optB88-vdW predicts that cubic perovskite caesium cadmium fluoride has a volume per atom of 18.6 A^3/atom.
In the lab, TiCu (P4/nmm) shows a volume of 14.22 Å³/atom (diffraction). r2SCAN gives gamma-TiCu [P4/nmm] a volume per atom of 14.1 A^3/atom.
Experiment gives ZnTe (F-43m) a Young's modulus of 61 GPa (literature aggregate value). Experiment gives unstrained ZnTe (F-43m) a hole mass of 0.6 m_e (300 K), a shear modulus of 23.4 GPa and a Poisson's ratio of 0.3. PBEsol predicts that ZnTe (zinc telluride) [F-43m] ((001) in-plane biaxial strain of -1%) has a m$_{h}$* (harmonic average over directions) of 0.185 m0, a Voigt–Reuss–Hill shear modulus of 24.18 GPa, a Hill-averaged Young's modulus of 63.13 GPa, a total energy per atom referenced to zero strain of 1.653 meV/atom and a VRH Poisson's ratio of 0.306.
r2SCAN+D3(BJ) gives 2H-tin(IV) sulfide [P-3m1] (-1.5% equibiaxial strain in (0001), other strain components zero) a CBM effective mass of 0.41 m0.
PBE predicts that ScAlN$_{2}$ [P4/mmm] (remark: doubtful: it includes the strain energy of another functional's geometry) has an enthalpy of mixing ΔH$_{mix}$ from the Fm-3m end members ScN and AlN of 173.4 meV/atom.
GW (G₀W₀@PBE) predicts that Al2PAs [P3m1] (+3.6% biaxial strain in the (0001) plane, other dimensions held) has a calculated bandgap energy of 2.24 eV.
In the lab, Os (P63/mmc) shows a volume of 13.99 Å³/atom (diffraction). PBEsol gives hcp osmium a volume per atom of 13.9 A^3/atom.
In the lab, unstrained SrS (NaCl structure, Fm-3m) shows a smallest direct gap of 4.83 eV (2 K, at X). GW (G₀W₀@PBE) predicts that rock-salt strontium sulphide (uniaxial strain ε = +3.6% along [111]) has a calculated min. direct gap of 4.354 eV.